Simulation summary

Crystal, Space group, System, measured, Theory, Result
rutile-type OsO₂, -, 7.5 GPa, -, PBEsol, bulk modulus B0 349 GPa
TaRuN, P4/nmm, -, -, r2SCAN, E_f -0.69 eV per atom
cubic diamond (C), -, 15 GPa, "C (Fd-3m) at ambient pressure: volume 5.67 Å³/atom (323 K, diffraction)", r2SCAN, volume per atom 5.5 Å³/atom
Be2 Ca1 P2, "P3̄m1, no. 164", -, -, revPBE, conduction-band effective mass 0.43 m0